| formula | space group | system | functional | remark | result | lab value |
|---|---|---|---|---|---|---|
| monoclinic Ti-Cr compound TiCr5 | C2/m, #12 | -2.4% biaxial strain in the (010) plane | WC | - | volume 11.6 Å³ per atom | - |
| triclinic ordered Ge0.5SiSn0.5PbC2 | P1, #1 | - | HSE06 | - | calculated E_gap 1.18 eV | - |
| tetragonal Ti2ZrVGe2 (titanium zirconium vanadium germanide) | P-4m2, #115 | - | GGA-PBEsol | - | density of states N(E) averaged over approximately EF ± 0.4 eV 0.822 states/eV per atom; ω_max(Γ) of the simulation cell 320.5 cm⁻¹; mixing energy relative to TiVGe and TiZrGe in the P4/nmm structure 33.77 meV per atom | - |
| hexagonal SrCaOTe | P6_3mc, #186 | - | r²SCAN | - | volume 28.2 Å³ per atom | - |
| tetragonal Cs2HgF5 (cesium mercury fluoride) | P4/mmm, #123 | - | LDA | without LO-TO splitting | ω_max(Γ) 475 cm⁻¹ | - |
| orthorhombic Li5NBr2 | Immm, #71 | - | LDA | - | volume 16.1 Å³ per atom | - |
| Sr2BeSb2 | Cmc21 | - | r²SCAN | - | volume 32.1 Å³ per atom | - |
| tetragonal La-Nb-Al compound LaNb2Al4 | I4/mmm, #139 | - | OFR2 | - | density of states N(E) averaged over approximately EF ± 0.2 eV 0.835 states/eV per atom | - |
| Ca2NiPtGa | Imm2 | - | r²SCAN | without LO-TO splitting | ω_max(Γ) 232 cm⁻¹ | - |
| hexagonal RbIn2TlSe4 (rubidium indium thallium selenide) | P-6m2, #187 | -2% biaxial strain in the (10-10) plane | SevenNet-0 (machine-learned potential) | - | volume 28.6 Å³ per atom | - |
| hexagonal diamond silicon | - | - | WC | without LO-TO splitting | ω_max(Γ) 511 cm⁻¹ | highest zone-centre phonon 516 cm⁻¹ (4-layer polytype, powder, Raman at room temperature) |
| LiZrRhSi | F-43m | - | PET-MAD-S 1.6 (machine-learned potential) | - | ΔEf -0.74 eV/atom | - |